Simulation summary

According to r2SCAN, SiSr (space group No. 63) has a V/N of 28 A^3/atom. In experiments on it, the volume is 27.64 Å³/atom (diffraction).